[DFT (PBEsol)] Al2GaAs3(100) surface in I-4m2, tetragonal, 6.0 Å film: theoretical band gap = 0.21 eV
[HSE06@PBE] BiSbSe2Te in R3m, sheet, 2 layers: theoretical band gap = 0.94 eV [experimental value: bulk BiSbSe2Te (alloy, R-3m): band gap 0.16 eV (300 K, onset of infrared transmittance)]